{"compound": "gallium oxide", "space_group": "R3̄", "method": "LDA (VWN)", "calculated band gap Eg [eV]": 2.65, "measured": "Ga2O3 (C2/m): band gap = 4.9 eV (bulk)"}
{"compound": "(100)-oriented Ga₃PAs₂ surface", "space_group": "Imm2", "system": "5.9 Å film", "method": "HSE03", "calculated band gap Eg [eV]": 0.66}
{"compound": "ordered Ga₀.₂Al₀.₈N", "space_group": "C2/m", "method": "PBE", "calculated band gap Eg [eV]": 3.25}
{"compound": "ScSb3SeTe5", "system": "sheet", "method": "HSE06", "calculated band gap Eg [eV]": 1.15}
{"compound": "Ba₂Ag₂PBi", "space_group": "P6̄m2", "method": "r2SCAN+D3(BJ)", "calculated band gap Eg [eV]": 0.00}
{"compound": "(110)-oriented antifluorite sodium selenide surface", "system": "4.8 Å film", "method": "HSE06@PBE", "calculated band gap Eg [eV]": 2.95}
{"compound": "(112̄0)-oriented PbSnSTe surface", "space_group": "R3m", "system": "8.8 Å film", "method": "HSE06@PBE", "calculated band gap Eg [eV]": 1.43}
{"compound": "zirconium nitride fluoride", "space_group": "P2₁/c", "method": "HSE06@PBE", "calculated band gap Eg [eV]": 3.57}
{"compound": "(001)-oriented thallium iodide surface", "space_group": "Fm3̄m", "system": "14.2 Å film", "method": "HSE06", "calculated band gap Eg [eV]": 3.23, "measured": "bulk TlI (Cmcm): band gap = 2.79 eV"}
{"compound": "(100)-oriented PtPdSi surface", "space_group": "I4̄m2", "system": "10.2 Å film", "method": "PW91", "calculated band gap Eg [eV]": 0.00}
{"compound": "magnesium hafnate", "space_group": "R3c", "method": "GW (G₀W₀@PBEsol)", "remark": "doubtful: the step to a band edge, which was taken from another method's bands, may not hold here", "calculated band gap Eg [eV]": 7.06}
{"compound": "Janus SnSSe", "system": "2D sheet, 3 layers", "method": "PBE+D3(BJ)", "calculated band gap Eg [eV]": 0.62, "measured": "SnSSe (alloy, P-3m1): band gap = 1.59 eV (nanostructure, diffuse reflectance)"}